- ordered Mg<sub>0.4</sub>Zn<sub>0.6</sub>S<sub>0.4</sub>Te<sub>0.6</sub> (R3m): DFT (PBEsol) volume 26.0 Å^3/atom
- ordered In<sub>0.25</sub>Al<sub>0.75</sub>As<sub>0.25</sub>P<sub>0.75</sub> (R3m): DFT (r2SCAN) volume 22.4 Å^3/atom
- DyIrSi<sub>3</sub> (I4mm): DFT (r2SCAN) volume 17.1 Å^3/atom
- InB<sub>3</sub>AsSb<sub>3</sub> (P3m1): DFT (r2SCAN) volume 21.0 Å^3/atom
- ScNb<sub>2</sub>Mn<sub>3</sub> (P4/mmm), at a pressure of 4 GPa: DFT (PBEsol) volume 14.0 Å^3/atom
- PtB (C2/m): DFT (PBEsol) volume 11.4 Å^3/atom [experiment: PtB (P63/mmc): volume = 9.91 Å³/atom (diffraction)]
- ordered PbSe<sub>0.75</sub>Te<sub>0.25</sub> (R3m): BEEF-vdW volume 42.3 Å^3/atom
- InGa<sub>2</sub>As<sub>2</sub>Sb (Cm): DFT (PBEsol) volume 26.5 Å^3/atom
- CaBe3 (P63/mmc): PET-OMAD-S (machine-learned potential) volume 15.6 Å^3/atom
- NiPd<sub>2</sub>Zn (Fm-3m): hybrid DFT (HSE06) volume 13.6 Å^3/atom
- WMoPt2Al4 (Pmmm): r²SCAN+SOC volume 14.9 Å^3/atom
- Mg<sub>2</sub>Y<sub>3</sub>Hf (P4/mmm): hybrid DFT (HSE06) volume 27.7 Å^3/atom